Computed values

Q: What does rev-vdW-DF2 give for Zr2TiS6 [No. 162]?
A: The atomic volume is 21.2 Å³/atom.

Q: What does r2SCAN meta-GGA give for In3Ga5As8 [No. 160] (ordered R3m structure with 38% unlike-atom pairs)?
A: The atomic volume is 24.9 Å³/atom.

Q: What does MACE-MPA-0 (machine-learned potential) give for Ca4Mn3Zn [No. 25] (under 1.5 GPa) (remark: doubtful: it relaxed to a cell whose proportions differ from the given one's by over 8%)?
A: The atomic volume is 24.7 Å³/atom.

Experiment gives CaAgSb (Pnma) a volume of 24.75 Å³/atom (diffraction).
Task: estimate the r2SCAN+D4+SOC result for CaAgSb [Pnma].
Answer: atomic volume 24.6 Å³/atom